Computed values

tetragonal TiPd$_2$Zn$_3$ (space group P4mm, #99) by PBEsol => mean atomic volume 14.3 A^3/atom
NaLiCuPS4 (space group I-4), +0.8% biaxial strain in the (001) plane by CHGNet 0.3.0 (machine-learned potential) => mean atomic volume 20.2 A^3/atom
Mg6AgGa (space group I4/mmm) by SevenNet-0 (machine-learned potential) => mean atomic volume 20.9 A^3/atom
Pb2Zn2S3Se (space group R3m) by HSE06 => mean atomic volume 27.4 A^3/atom
chalcopyrite CuGaSe$_2$, -0.8% uniaxial strain along [100] by PBEsol => mean atomic volume 21.4 A^3/atom; vs measured: unstrained CuGaSe2 (I-42d): volume 21.76 Å³/atom (293 K, diffraction)
hexagonal YZnGa (space group P6$_3$mc, #186) by PBEsol => mean atomic volume 19.4 A^3/atom
orthorhombic Li$_6$TePo$_2$ (space group Immm, #71) by r2SCAN => mean atomic volume 24.4 A^3/atom
monoclinic Cs$_5$F$_4$Br (space group C2/m, #12) by HSE06 => mean atomic volume 33.2 A^3/atom
w-BN by PBEsol => mean atomic volume 5.9 A^3/atom; vs measured: BN (F-43m): volume 5.91 Å³/atom (diffraction)
orthorhombic PbCd$_4$Se$_5$ (space group Imm2, #44) by LDA => mean atomic volume 29.2 A^3/atom
CsRbK2Au2Bi2 (space group Pm) by mBEEF => mean atomic volume 40.7 A^3/atom
rutile RuO$_2$, +1% biaxial strain in the (110) plane by GFN1-xTB (tight binding) => mean atomic volume 10.7 A^3/atom; vs measured: unstrained RuO2 (P42/mnm): volume 10.46 Å³/atom (diffraction)
rhombohedral Al$_4$PAs$_3$ (space group R3m, #160), -1% biaxial strain in the (0001) plane by GFN1-xTB (tight binding) => mean atomic volume 21.3 A^3/atom
rhombohedral Hf$_2$InN (space group R-3m, #166) by PBEsol => mean atomic volume 16.4 A^3/atom
monoclinic Cu$_2$Al$_2$SeS$_3$ (space group C2, #5), +2% uniaxial strain along [010] by LDA => mean atomic volume 18.4 A^3/atom
rhombohedral FrRuCl$_6$ (space group R-3, #148) by HSE06 (remark: not the ground state) => mean atomic volume 32.2 A^3/atom
Ir5ZnAl4 (space group P4/mmm) by r2SCAN => mean atomic volume 13.4 A^3/atom
trigonal B$_2$Al$_4$AsSb$_5$ (space group P3m1, #156) by HSE06 => mean atomic volume 24.4 A^3/atom
hexagonal LaHgSi (space group P6$_3$/mmc, #194) by PBEsol => mean atomic volume 24.0 A^3/atom
NbRuIrCo (space group Pmmm) by mBEEF => mean atomic volume 13.4 A^3/atom
Cs2ScCl5 (space group P4/mmm) by SCAN+rVV10 => mean atomic volume 33.9 A^3/atom
trigonal Ru$_3$Ir$_2$Ag (space group P3m1, #156) by r2SCAN => mean atomic volume 14.3 A^3/atom
hexagonal Ti$_6$HfAl (space group P-6m2, #187) by TM => mean atomic volume 17.5 A^3/atom
monoclinic BaMgTe$_2$ (space group Cm, #8) by PBEsol+D3(BJ) => mean atomic volume 31.3 A^3/atom